compound, symmetry, system, functional, remark, result, experiment
Li2ZnGeS4, Pc, "Si substituting for Ge, 1 in 8", DD-r2SCANH, -, calculated max. energy gap near EF 4.662 eV; calculated occupied-unoccupied gap 4.662 eV, "undoped Li2ZnGeS4 (β, monoclinic, Pc): band gap = 3.49 eV"
hexagonal Cd₃S₂Te(10-10), P6₃mc, slab thickness = 7.4 Å, r2SCAN-L, -, EA 4.1 eV, -
Cs3KRb2S6, Imm2, -, MACE-MPA-0 (machine-learned potential), -, "shear modulus (VRH average) 5.35 GPa; VRH Young's modulus 14.30 GPa; highest Γ-point phonon frequency of the simulation cell 486.1 cm⁻¹; enthalpy of mixing ΔH_mix from the Imm2 end members CsRbS₂ and CsKS₂ -0.154 meV atom⁻¹; isotropic Poisson ratio (VRH) 0.336; speed of sound (longitudinal, polycrystalline) 2.817 km/s", -
orthorhombic ordered KHfBr₀.₅Cl₂.₅, Amm2, -, MACE-MPA-0 (machine-learned potential), -, volume per atom 29 A^3/atom, -
tetragonal ordered In₀.₆₂₅Ga₀.₃₇₅Te, I4/mmm, "neutral Te-on-Ga antisite (Te_Ga) (site 1 of 2), 32-atom supercell, referenced to the pure elements", HSE06, doubtful: it includes the strain energy of another functional's geometry, defect formation enthalpy ΔHf 0.7 eV, -
trigonal Rb₃K₃Cd₆As₅P, P31m, -, r2SCAN, -, volume per atom 31 A^3/atom, -
Cs₂NaTiCl₆, -, "slab model of the (110) surface, t ≈ 11 Å, outermost Cl atoms replaced with Br", HSE06, -, calculated electronic band gap 1.9 eV, -
rhombohedral HgAl₂SnO₆, R-3, -, SCAN+rVV10, -, volume per atom 12 A^3/atom, -
orthorhombic Mo₂Pd₁₀CuAg₃, Amm2, -, MACE-MPA-0 (machine-learned potential), -, "shear modulus (VRH average) 62.44 GPa; VRH Young's modulus 165.0 GPa; highest Γ-point phonon frequency of the simulation cell 215.9 cm⁻¹; enthalpy of mixing ΔH_mix from the I4/mmm end members MoPd₅Ag₂ and MoPd₅Cu₂ 12.80 meV atom⁻¹; isotropic Poisson ratio (VRH) 0.321; speed of sound (longitudinal, polycrystalline) 4.655 km/s", -
tetragonal ordered Cd₀.₈Hg₀.₂Te(100), I-4m2, slab thickness = 9.2 Å, BEEF-vdW, -, calculated min. direct gap 1.161 eV, "bulk Cd0.8Hg0.2Te (alloy, F-43m): band gap = 1.05 eV (300 K, optical transmission)"
VPtGa, I4mm, -, PBEsol+DMFT, -, largest screened d-shell local moment in the paramagnetic phase 0.439 Bohr magnetons; largest instantaneous d-shell moment m_inst 1.932 Bohr magnetons; quasiparticle mass enhancement 1/Z 1.405, -
trigonal TaNb₂VC₂(11-20), P3m1, slab thickness = 7.7 Å, HISS+SOC, doubtful, work function φ 3.4 eV, -
tetragonal ScAg₂GaS₄, I-4, "neutral Sc vacancy (V_Sc), 32 atoms per supercell", PBEsol, -, mean outward relaxation of the nearest neighbours around the defect -0.160 Å; largest atomic shift in the host crystal 0.266 Å, -
monoclinic In₃Au₂Sb₅, C2/m, -, PBEsol, -, volume per atom 26 A^3/atom, -
HfRuSi, Pnma, "(100) surface, 12.7 Å film", r2SCAN+D3(BJ)-ATM, -, work function φ 4.7 eV, -
Ru2PtCuAl2, Cmmm, "neutral Ru-on-Cu antisite, 24-atom cell", v2-sregTM, -, electronic density of states near the Fermi level (within about 0.4 eV) 0.727 states/eV per atom, -
Hf₂IrSi₂, -, "slab model of the (100) surface, thickness: approx. 8 Å, indexing: ordered cell, substitution: Co for outermost Ir", r2SCAN, -, electronic density of states near the Fermi level (within about 0.2 eV) 0.571 states/eV per atom; spin polarization P close to the Fermi level 4.80 %; highest spin moment of any atom 1.410 Bohr magnetons, -
orthorhombic TaMoSi(100), Pnma, slab thickness = 13.6 Å, PET-MAD-S 1.6 (machine-learned potential), -, specific surface energy 3.3 J m-2, -
trigonal Y₃NiGa₃Sn₂, P31m, "neutral Y-on-Ga antisite (Y_Ga), 27-atom supercell, referenced to the pure elements", HSE06, doubtful: it includes the strain energy of another functional's geometry, defect formation enthalpy ΔHf 0.5 eV, -
IrPt2Al3, I4/mmm, "neutral Al vacancy (next to 4 Al, 4 Ir and 4 Pt), 24-atom cell, from the pure elements", PBEsol, -, defect formation enthalpy ΔHf 2.0 eV, -
monoclinic Co₃PtNi₂(100), C2/m, slab thickness = 11.4 Å, r2SCAN, -, specific surface energy 2.2 J m-2, -
trigonal BaCoO₂(10-10), P3₁21, slab thickness = 16.4 Å, r2SCAN, -, highest spin moment of any atom 2.455 Bohr magnetons, -
trigonal ZrRuAl, P31m, "neutral Zr vacancy (V_Zr), 27-atom supercell, referenced to the pure elements", PBEsol, -, defect formation enthalpy ΔHf 3.8 eV, -
tetragonal Y₃Ru₂Zn(110), P4/mmm, slab thickness = 9.6 Å, LDA, doubtful, electronic density of states near the Fermi level (within about 0.2 eV) 0.814 states/eV per atom, -